crystal & symmetry & system & theory & remark & result & experiment \\
\hline
NiPt2Co & Cmmm & +1% biaxial strain in the (010) plane & DFT-LDA & - & computed band gap 0.00 eV & - \\
LaSb2 & Cmcm & -1% biaxial strain in the (001) plane & CHGNet 0.3.0 (machine-learned potential) & doubtful: it relaxed to a cell whose proportions differ from the given one's by over 8% & volume 30.1 Å³ per atom & - \\
CoRb2CsF5 & P4/mbm & - & PBE+U & - & lattice constant a 7.697 Å; lattice constant c 6.503 Å & - \\
MoSSe & - & freestanding sheet & DFT (PBEsol) & doubtful & ionization potential 6.05 eV & - \\
ordered CaTe0.75Se0.25 & Pm-3m & - & DFT (PBEsol) & - & hole mass (harmonic mean over directions) 0.309 m_e; shear modulus (Hill average) 26.99 GPa; Young's modulus (Hill average) 66.86 GPa; elastic constant C11 98.39 GPa; elastic constant C12 14.75 GPa & - \\
GaAlNP & P3m1 & -1% uniaxial strain along [11-20] & MACE-MPA-0+D3(BJ) (machine-learned potential) & - & lowest optical phonon at the zone centre (negative if imaginary) 114.2 cm⁻¹ & - \\
NaBiS2 & I41/amd & - & DFT-LDA & - & lattice constant a 5.576 Å; lattice constant c 11.44 Å; density 5.530 g/cm³; mean distance to the nearest neighbour 2.783 Å; shortest distance from S to its first shell of neighbours 2.781 Å; longest distance from S to its first shell of neighbours 2.938 Å & - \\
rock-salt lead selenide & Fm-3m & -2% uniaxial strain along [111] & WC & - & volume 28.2 Å³ per atom & unstrained PbSe (Fm-3m): volume = 28.67 Å³/atom (298 K, diffraction) \\
Al6N5P & Cm & - & HSE06 hybrid DFT & - & computed band gap 1.57 eV & - \\
ordered BaSe0.5S0.5 & P4/mmm & +3.6% biaxial strain in the (001) plane & DFT (PBE) & - & energy relative to the unstrained cell 23.22 meV/atom; mean in-plane stress, positive in tension 2.644 GPa & - \\
thallium & P6_3/mmc & +0.5% biaxial strain in the (0001) plane & r2SCAN meta-GGA & - & density of states within about 0.2 eV of the Fermi level 0.413 states/eV per atom; mean Fermi velocity 11.22 10⁵ m/s; energy relative to the unstrained cell 0.114 meV/atom; mean in-plane stress, positive in tension 0.254 GPa & - \\
hexagonal-diamond germanium & P6_3/mmc & - & DFT (PBE) & - & lowest optical phonon at the zone centre (negative if imaginary) 51.75 cm⁻¹ & - \\
NiCo3Fe4 & Cmmm & -1.5% uniaxial strain along [010] & r2SCAN meta-GGA & - & computed band gap 0.00 eV & - \\
rhombohedral bismuth ferrite & R3c & +3% biaxial strain in the (0001) plane, other dimensions held & DFT (PBEsol) & - & computed smallest direct gap 0.955 eV & - \\
wurtzite indium antimonide & P6_3mc & +3.6% uniaxial strain along [11-20] & PET-OMat-S (machine-learned potential) & without LO-TO splitting & highest zone-center phonon frequency 161 cm⁻¹ & unstrained InSb (F-43m): highest zone-centre phonon = 179.5 cm⁻¹ (300 K, THz-TDS and far-FTIR reflectivity) \\
WMoPb2O8 & I-4 & -2% uniaxial strain along [110] & PET-OMat-S (machine-learned potential) & - & energy relative to the unstrained cell 1.694 meV/atom; uniaxial stress, positive in tension -1.762 GPa & - \\
Zr2CaBaO6 & P4/mmm & at 3 GPa & PET-OMat-S (machine-learned potential) & - & volume 14.4 Å³ per atom & - \\
Ag5Au3 & Pm & -2% uniaxial strain along [100] & DFT (PBEsol) & - & density of states within about 0.2 eV of the Fermi level 0.275 states/eV per atom; energy relative to the unstrained cell 1.792 meV/atom; uniaxial stress, positive in tension -1.575 GPa & - \\
LuIn3 & Pm-3m & on the lattice of LaIn3 & PET-OMAD-S (machine-learned potential) & without LO-TO splitting & highest zone-center phonon frequency 104 cm⁻¹ & - \\
HgLiNa & P-6m2 & - & RPBE & - & bulk modulus 18 GPa & - \\
GeBi2STe3 & - & freestanding sheet, +3% uniaxial strain in its plane, at right angles to a shortest lattice vector & DFT-LDA & - & energy relative to the unstrained cell 4.443 meV/atom; uniaxial stress, positive in tension 2.386 N/m & - \\
γ-CuTi & P4/nmm & -0.75% uniaxial strain along [110] & EAM (force field) & - & volume 14.8 Å³ per atom & unstrained CuTi (P4/nmm): volume = 14.22 Å³/atom (diffraction) \\
α-cristobalite silica & P4_32_12 & +2% uniaxial strain along [110] & DFT (PBE) & - & computed smallest direct gap 5.413 eV & unstrained SiO2 (P42/mnm): optical gap = 8.75 eV (single crystal, 290 K, optical absorption threshold) \\
Ru2GaP & P21 & -3% uniaxial strain along [001] & r2SCAN meta-GGA & doubtful: so small a gap may close between the k-points & computed band gap 0.09 eV & - \\
alumina & R-3 & - & r2SCAN+rVV10 & - & shear modulus (Hill average) 142.8 GPa; Young's modulus (Hill average) 350.4 GPa; elastic constant C11 496.1 GPa; elastic constant C12 136.7 GPa; elastic constant C13 79.66 GPa & Al2O3 (corundum, R-3c): Young's modulus = 380 GPa (synthetic); Al2O3 (α (corundum), R-3c): shear modulus = 162 GPa (ceramic, 99.9% pure) \\
CuIr & P-6m2 & +1.5% biaxial strain in the (0001) plane & DFT (PBE) & - & density of states within about 0.2 eV of the Fermi level 1.325 states/eV per atom; mean Fermi velocity 2.739 10⁵ m/s; energy relative to the unstrained cell 8.323 meV/atom & - \\
In4P3As & Amm2 & -1% uniaxial strain along [001] & HSE06@PBE & - & computed band gap 1.02 eV & - \\
AuNa2 & I4/mcm & - & DFT (PBE) & - & volume 25.7 Å³ per atom & volume = 25.31 Å³/atom (diffraction) \\
titanium dioxide & Fm-3m & on the lattice of ZrO2 & DFT (PBEsol) & - & bulk modulus 132 GPa & unstrained TiO2 (phase not stated): bulk modulus = 215 GPa \\
Os2RbO6 β-pyrochlore & - & +3% uniaxial strain along [001] & DFT (PBEsol) & - & volume 14.7 Å³ per atom & unstrained Os2RbO6 (Fd-3m): volume = 14.34 Å³/atom (2 K, diffraction) \\
ScGe2GaSe5 & P3m1 & - & DFT-LDA & doubtful & density of states within about 0.2 eV of the Fermi level 0.098 states/eV per atom & - \\
BaAlGa & P-6m2 & - & vdW-DF2 & - & elastic Debye temperature 244.2 K & - \\